First-principles data

MnGaO3 [Ibca] by HSE06 → calculated band gap 3.27 eV
Ba4TiN4 [P-1] by r2SCANh → calculated band gap 1.90 eV
Ba2SrO2(O2) [P4/nmm] by r2SCAN → calculated band gap 2.42 eV
Ca2C3 [C2/m] by DD-r2SCANH → calculated band gap 2.05 eV
Na2Ca11Mg21Ga2O36 [P3m1] by PBE0 → calculated band gap 5.71 eV
LuV2O6 [P-1] by HSE06 → calculated band gap 2.35 eV
InBrF2 [I41/amd] by HSE06 → calculated band gap 4.08 eV
In3Al3SiS8 [C2] by r2SCAN+rVV10 → calculated band gap 1.44 eV
PbTi7Sn8F48 [Fm-3m] by HSE06 → calculated band gap 1.70 eV
CsCu2VS4 [P2221] by r2SCAN+rVV10 → calculated band gap 1.17 eV
Ba2(O2)(OH)2 [P21/c] by DD-r2SCANH with spin-orbit coupling → calculated band gap 6.41 eV
K2TiO3 [Cc] by r2SCAN → calculated band gap 4.47 eV
LiMgTaO4 [P4122] by r2SCAN → calculated band gap 5.01 eV
CuReO4 [I-4] by r2SCAN → calculated band gap 1.65 eV
KMo4O8 [I4/m] by r2SCAN+U+rVV10 → calculated band gap 0.00 eV
Bi2S3 [Pnma] by HSE06+D3 → calculated band gap 1.86 eV; vs experiment: band gap = 1.3 eV (direct)
BiMnSbS4 [Cmc21] by r2SCAN+rVV10 → calculated band gap 1.15 eV
HgZn4Te3Se2 [P1] by HSE06 with spin-orbit coupling → calculated band gap 1.47 eV
Ga2GeTe [I-42d] by HSE06+D3 → calculated band gap 1.27 eV
α-SnS by r2SCAN → calculated band gap 1.17 eV; vs experiment: band gap = 1.05 eV (alpha-SnS, orthorhombic Pnma)
SrMnGe [P4/nmm] by HSE06 → calculated band gap 0.26 eV
NaSc3Ga4Hf2N10 [R3m] by HSE06 → calculated band gap 0.00 eV
Rb4SrLa2HfO8 [Cmce] by HSE06 → calculated band gap 4.69 eV
Ba2NbAs3 [Pnma] by HSE06 → calculated band gap 1.21 eV